- W (I4/mmm): rMS-RPBEl D(E) averaged from about 0.2 eV below to about 0.2 eV above EF 0.707 states/eV per atom, mean Fermi speed 7.004 10⁵ m/s
- Ti3Cu4 (I4/mmm): DFT-PBEsol D(E) averaged from about 0.2 eV below to about 0.2 eV above EF 0.546 states/eV per atom, DOS spin polarization near EF 2.76 %, largest atomic spin magnetic moment 0.256 Bohr magnetons; vs experiment: ordered moment = 0.17 μB (single crystal, for Ti, 5 K, single-crystal neutron diffraction)
- CrFe5Cu2 (I4/mmm): PBEsol+SOC (remark: doubtful) D(E) averaged from about 0.2 eV below to about 0.2 eV above EF 1.106 states/eV per atom, largest atomic spin magnetic moment 2.441 Bohr magnetons, maximum absolute m_orb over all atomic sites 0.062 Bohr magnetons
- NbMoAuAl5 (Pmm2): AM05 D(E) averaged from about 0.2 eV below to about 0.2 eV above EF 0.337 states/eV per atom
- FeCo2Sn (P4/mmm): OFR2 D(E) averaged from about 0.2 eV below to about 0.2 eV above EF 0.496 states/eV per atom, mean Fermi speed 3.949 10⁵ m/s, DOS spin polarization near EF -20.97 %, largest atomic spin magnetic moment 2.873 Bohr magnetons
- Sn2SiGe5C2 (Cm): DFT-PBEsol D(E) averaged from about 0.2 eV below to about 0.2 eV above EF 0.099 states/eV per atom
- SnSi3C2Ge2 (Cm), at 1.5 GPa: DFT-PBEsol D(E) averaged from about 0.2 eV below to about 0.2 eV above EF 0.237 states/eV per atom
- ZrHfSiGe (Pmmm), on the lattice of ZrTiSiGe: DFT-r2SCAN D(E) averaged from about 0.2 eV below to about 0.2 eV above EF 0.377 states/eV per atom, mean Fermi speed 4.851 10⁵ m/s
- Au2GaGe2 (Cmc21), on the lattice of Au2GaSn2: v2-sregTM D(E) averaged from about 0.2 eV below to about 0.2 eV above EF 0.287 states/eV per atom
- CaAu2Al (P63/mmc), on the lattice of CaCu2Al: DFT-r2SCAN D(E) averaged from about 0.2 eV below to about 0.2 eV above EF 0.378 states/eV per atom
- LiO2 (P42/mnm): HSEsol D(E) averaged from about 0.2 eV below to about 0.2 eV above EF 0.506 states/eV per atom, total-energy difference E − E_Pnnm 250.5 meV/atom
- Rb2NbBr6 (Fm-3m): DFT-PBEsol D(E) averaged from about 0.2 eV below to about 0.2 eV above EF 0.982 states/eV per atom, GH 7.21 GPa, E_VRH 18.44 GPa, elastic stiffness c11 20.46 GPa, elastic stiffness c12 10.73 GPa, elastic stiffness c44 9.38 GPa
- VReFe4 (F-43m), +2% biaxial strain in the (001) plane: DFT-r2SCAN (remark: doubtful) D(E) averaged from about 0.2 eV below to about 0.2 eV above EF 0.980 states/eV per atom, DOS spin polarization near EF -35.73 %, largest atomic spin magnetic moment 2.705 Bohr magnetons, local orbital moment on the most magnetic species 0.065 Bohr magnetons, strain energy Es 9.329 meV/atom, average in-plane normal stress (+ tensile, − compressive) 5.633 GPa
- BaPdPO6 (P312): BLYP (remark: doubtful: the average over energy may be far from the value at the Fermi level itself, and can even change the other way) D(E) averaged from about 0.2 eV below to about 0.2 eV above EF 0.595 states/eV per atom
- V3Pd2Pt (P4/mmm), +1.6% uniaxial strain along [110]: DFT-PBEsol D(E) averaged from about 0.2 eV below to about 0.2 eV above EF 0.866 states/eV per atom, strain energy Es 2.045 meV/atom, σ_uniaxial (tensile > 0) 2.934 GPa
- Ta3Cr2Mo4 (P-3m1), +0.75% uniaxial strain along [1-100]: r2SCAN+SOC D(E) averaged from about 0.2 eV below to about 0.2 eV above EF 0.560 states/eV per atom
- Ti3Sn (Cmcm), at 12 GPa: DFT (LDA) D(E) averaged from about 0.2 eV below to about 0.2 eV above EF 0.837 states/eV per atom
- full-Heusler CrCo2Ge: MVS D(E) averaged from about 0.2 eV below to about 0.2 eV above EF 0.677 states/eV per atom, mean Fermi speed 1.813 10⁵ m/s, DOS spin polarization near EF 67.89 %, largest atomic spin magnetic moment 2.371 Bohr magnetons
- AlMo5 (Cmmm), -1.5% biaxial strain in the (010) plane: DFT-r2SCAN D(E) averaged from about 0.2 eV below to about 0.2 eV above EF 0.731 states/eV per atom, strain energy Es 6.944 meV/atom, average in-plane normal stress (+ tensile, − compressive) -4.879 GPa
- MgSiB4 (P6/mmm), on the lattice of MgAlB4: DFT-HSE06 D(E) averaged from about 0.2 eV below to about 0.2 eV above EF 0.118 states/eV per atom
- Ru3Ni2Cu (P4mm): DFT (LDA) D(E) averaged from about 0.2 eV below to about 0.2 eV above EF 1.244 states/eV per atom
- CaCuO2 (Cmmm): vdW-DF2 D(E) averaged from about 0.2 eV below to about 0.2 eV above EF 0.277 states/eV per atom
- CuAl2-type FeGe2, -0.75% uniaxial strain along [001]: WC D(E) averaged from about 0.2 eV below to about 0.2 eV above EF 0.473 states/eV per atom, DOS spin polarization near EF -14.05 %, largest atomic spin magnetic moment 1.284 Bohr magnetons; vs experiment: unstrained FeGe2 (I4/mcm): ordered moment = 1 μB (for Fe, 4.2 K, approximate)
- La3In2Ga (P-3m1): DFT-HSE06 D(E) averaged from about 0.2 eV below to about 0.2 eV above EF 0.334 states/eV per atom, GH 27.98 GPa, E_VRH 71.32 GPa, elastic stiffness c11 100.1 GPa, elastic stiffness c12 34.07 GPa, elastic stiffness c13 22.92 GPa
- Hf2WC2N (Imm2): DFT-HSE06 D(E) averaged from about 0.2 eV below to about 0.2 eV above EF 0.238 states/eV per atom
- PbHgTe2 (P4/mmm): BEEF-vdW D(E) averaged from about 0.2 eV below to about 0.2 eV above EF 0.562 states/eV per atom
- MoCo4Al5 (P4/mmm), +1.2% biaxial strain in the (001) plane: HSE03 D(E) averaged from about 0.2 eV below to about 0.2 eV above EF 0.346 states/eV per atom, strain energy Es 4.155 meV/atom, average in-plane normal stress (+ tensile, − compressive) 4.589 GPa
- HfNbGaC (P-6m2), on the lattice of TiNbGaC: DFT-PBEsol D(E) averaged from about 0.2 eV below to about 0.2 eV above EF 0.241 states/eV per atom, GH 135.2 GPa, E_VRH 343.6 GPa, elastic stiffness c11 416.4 GPa, elastic stiffness c12 167.0 GPa, elastic stiffness c13 175.2 GPa
- Ni2HfSi (Pmma): DFT-PBEsol D(E) averaged from about 0.2 eV below to about 0.2 eV above EF 0.540 states/eV per atom
- Hf3B4 (Immm), at 5 GPa: DFT-PBEsol (remark: doubtful: the average over energy may be far from the value at the Fermi level itself, and can even change the other way) D(E) averaged from about 0.2 eV below to about 0.2 eV above EF 0.384 states/eV per atom
- WCo7 (Fm-3m), on the lattice of WCu7: DFT-r2SCAN D(E) averaged from about 0.2 eV below to about 0.2 eV above EF 0.842 states/eV per atom, DOS spin polarization near EF 14.75 %, largest atomic spin magnetic moment 2.032 Bohr magnetons
- Pt (Im-3m): AM05 D(E) averaged from about 0.2 eV below to about 0.2 eV above EF 0.961 states/eV per atom, mean Fermi speed 6.757 10⁵ m/s